First-principles data

DFT (PBEsol) predicts that a (335)-oriented CoSi2 surface (unreconstructed fluorite lattice, miscut from (111), terraces capped by a whole Si-Co-Si triple layer, second most favourable edge in PBEsol with chemical potentials halfway between their limits, 5-coordinate Si as the most undercoordinated atom, bulk stoichiometry preserved) (remark: not checked against measurements) has a work function of 4.92 eV.

RPBE//rev-vdW-DF2 gives a (211)-oriented cubic AlMo3 surface in Pm-3n (outer planes as cut: Mo2/Al2Mo2/Mo2/Mo2 at depths of 0.0/0.5/1.0/2.0 Å) (remark: not checked against measurements) a work function of 4.12 eV.

optB88-vdW//rev-vdW-DF2 gives the (310) surface of CuAl2 in I4/mcm (outer planes as cut: Cu2/Al/Al/Al at depths of 0.0/0.3/0.4/1.6 Å, axes: 6.0 × 6.0 × 4.9 Å) (remark: not checked against measurements) a work function of 4.38 eV.

DFT (PBEsol) gives the (10-12) surface of Ru in P63/mmc (unreconstructed, terrace ending in a close pair of planes, vicinal to (10-11), second lowest-energy edge termination in PBEsol, whose least coordinated atom is Ru with 7 neighbours) (remark: not checked against measurements) a work function of 4.62 eV. When Ru (hcp, P63/mmc) is measured, the work function is 4.71 eV (298 K).

RPBE//rev-vdW-DF2 gives a (102)-oriented tetragonal MoSi2 surface in I4/mmm (outer planes as cut: Si/Mo/Si/Si at depths of 0.0/0.4/0.9/1.2 Å, axes: 3.2 × 3.2 × 7.9 Å) (remark: not checked against measurements) a work function of 4.59 eV. In the lab, MoSi2 (I4/mmm) shows a work function of 4.5 eV (approximate mid-value of reported values).

r2SCAN+rVV10 gives TiN(111), with a full layer of O in the places of the next N, and H on one O in three (remark: an idealized termination) a work function of 3.53 eV.

r2SCAN+rVV10 gives Cu(111) under 3% of biaxial compression a work function of 5.09 eV.

DFT (PBEsol) gives the (335) surface of Al in Fm-3m (unreconstructed, vicinal to (111)) (remark: not checked against measurements) a work function of 4.19 eV. In experiments on Al (Fm-3m), the work function is 4.08 eV (approximate, electrode metal).

RPBE predicts that Al-doped Mo(110) with 0.25 ML Al substituted in the surface layer (remark: the added element's arrangement is assumed) has a work function of 4.35 eV.

RPBE gives Co(0001) under 1.5% of biaxial tension a work function of 4.68 eV.

r2SCAN meta-GGA predicts that a (211)-oriented cubic AlNi surface in Pm-3m (4.95 × 8.09 Å² cell, 16.3 Å slab cleaved along a stepped path) has a work function of 4.70 eV. When AlNi (Pm-3m) is measured, the work function is 4.8 eV (single crystal, (110) face).

rev-vdW-DF2 gives the (110) surface of TiSi in Pnma (outer planes as cut: Ti/Si/Si/Ti at depths of 0.0/0.4/0.7/1.1 Å, axes: 6.5 × 3.6 × 5.0 Å) (remark: not checked against measurements) a work function of 4.25 eV.

r2SCAN meta-GGA predicts that the (111) surface of Ag in Fm-3m (16.6 Å slab, relaxed in the 1×1 cell, cut between atomic planes 2.37 Å apart) has a work function of 4.38 eV. In experiments on it, the work function is 4.46 eV ((111) face).

RPBE//rev-vdW-DF2 gives a (02-21)-oriented trigonal Al3Ni2 surface in P-3m1 (outer planes as cut: Al2/Al/Ni/Ni at depths of 0.0/0.1/0.8/0.9 Å, axes: 4.0 × 4.0 × 4.9 Å) (remark: not checked against measurements) a work function of 4.25 eV.

r2SCAN+rVV10//rev-vdW-DF2 gives the (131) surface of ZrSi2 in Cmcm (outer planes as cut: Si/Zr/Si2/ZrSi at depths of 0.0/0.1/0.2/0.4 Å, axes: 3.7 × 14.8 × 3.7 Å) (remark: not checked against measurements) a work function of 4.35 eV. Measurements on ZrSi2 (Cmcm) find a work function of 4.1 eV.

rev-vdW-DF2 predicts that a (110)-oriented orthorhombic PtSi surface in Pnma (outer planes as cut: Si/Pt/Pt/Si at depths of 0.0/0.5/0.6/1.1 Å, axes: 5.7 × 3.6 × 6.0 Å) (remark: not checked against measurements) has a work function of 5.06 eV. In the lab, PtSi (Pnma) shows a work function of 5.4 eV (300 K).

optB88-vdW//rev-vdW-DF2 predicts that the (210) surface of NiSi2 in Fm-3m (outer planes as cut: Ni/Si2/Ni/Si2 at depths of 0.0/0.6/1.2/1.8 Å) (remark: not checked against measurements) has a work function of 4.69 eV. Experimentally, NiSi2 (Fm-3m) has a work function of 5.03 eV.

r2SCAN+rVV10 gives Mo-doped Ta(110) with 0.25 ML Mo substituted in the surface layer (remark: the added element's arrangement is assumed) a work function of 4.85 eV.

r2SCAN+rVV10//rev-vdW-DF2 gives a (110)-oriented orthorhombic RhSi surface in Pnma (outer planes as cut: Rh2/Si/Si/Rh2 at depths of 0.0/0.5/0.9/1.4 Å, axes: 5.6 × 3.1 × 6.4 Å) (remark: not checked against measurements) a work function of 4.54 eV.

optB88-vdW//rev-vdW-DF2 predicts that a (10-12)-oriented hexagonal VSi2 surface in P6222 (outer planes as cut: Si2/Si/VSi/V at depths of 0.0/0.4/0.8/1.2 Å) (remark: not checked against measurements) has a work function of 4.92 eV. As measured, VSi2 (P6222) has a work function of 3.2 eV (298 K).

RPBE//rev-vdW-DF2 predicts that the (111) surface of Ni2Si in Pnma (outer planes as cut: Si/Si/Ni/Ni at depths of 0.0/0.2/0.8/0.9 Å, axes: 5.0 × 3.7 × 7.0 Å) (remark: not checked against measurements) has a work function of 4.77 eV. In experiments on Ni2Si (Pnma), the work function is 4.94 eV.

RPBE//rev-vdW-DF2 gives a (10-11)-oriented hexagonal Ti5Si3 surface in P63/mcm (outer planes as cut: TiSi/Ti/Si/Ti2 at depths of 0.0/0.3/0.4/1.0 Å) (remark: not checked against measurements) a work function of 3.82 eV. When Ti5Si3 (P63/mcm) is measured, the work function is 3.71 eV.

RPBE//rev-vdW-DF2 predicts that a (101)-oriented tetragonal WSi2 surface in I4/mmm (outer planes as cut: W/Si/Si/W at depths of 0.0/1.0/2.0/3.0 Å, axes: 3.2 × 3.2 × 7.9 Å) (remark: not checked against measurements) has a work function of 3.73 eV. Measurements on WSi2 (I4/mmm) find a work function of 4.7 eV (approximate mid-value of reported values).

DFT (PBEsol) gives Au-doped Rh(111) with 0.25 ML Au substituted in the surface layer (remark: the added element's arrangement is assumed) a work function of 5.38 eV.

optB88-vdW//rev-vdW-DF2 predicts that a (201)-oriented orthorhombic HfSi surface in Pnma (outer planes as cut: Hf/HfSi/Si/Si at depths of 0.0/0.6/1.2/1.5 Å, axes: 6.9 × 3.8 × 5.2 Å) (remark: not checked against measurements) has a work function of 4.44 eV.

rev-vdW-DF2 predicts that a (001)-oriented orthorhombic NiSi surface in Pnma (outer planes as cut: Ni/Si/Si/Ni at depths of 0.0/0.6/1.5/2.1 Å, axes: 5.2 × 3.4 × 5.6 Å) (remark: not checked against measurements) has a work function of 4.60 eV. When NiSi (Pnma) is measured, the work function is 4.82 eV.

r2SCAN+rVV10 predicts that the osmium (0001) surface has a work function of 5.48 eV.

r2SCAN+rVV10//rev-vdW-DF2 gives a (011)-oriented orthorhombic IrSi surface in Pnma (outer planes as cut: Si2/Si2/Ir2/Ir2 at depths of 0.0/1.1/1.9/2.1 Å, axes: 5.6 × 3.3 × 6.3 Å) (remark: not checked against measurements) a work function of 4.72 eV. In the lab, IrSi (Pnma) shows a work function of 5.08 eV (photoemission in UHV).

rev-vdW-DF2 gives a (100)-oriented cubic AlRh surface in Pm-3m (outer planes as cut: Al/Rh/Al/Rh at depths of 0.0/1.5/3.0/4.5 Å) (remark: not checked against measurements) a work function of 4.21 eV.

r2SCAN+rVV10 on rescaled PBEsol geometries gives the (11 -1 1) surface of cubic Ir in Fm-3m (unreconstructed (100) vicinal) (remark: not checked against measurements) a work function of 5.61 eV.

RPBE//rev-vdW-DF2 predicts that a (011)-oriented orthorhombic Rh2Si surface in Pnma (outer planes as cut: Rh2/Rh2/Rh2/Rh2 at depths of 0.0/0.9/1.3/2.2 Å, axes: 5.5 × 3.9 × 7.4 Å) (remark: not checked against measurements) has a work function of 4.23 eV.

RPBE//rev-vdW-DF2 predicts that a (10-10)-oriented hexagonal NbSi2 surface in P6422 (outer planes as cut: Nb/Si2/Si/Nb2 at depths of 0.0/0.7/1.3/2.1 Å) (remark: not checked against measurements) has a work function of 3.48 eV. In experiments on NbSi2 (P6222), the work function is 4.34 eV.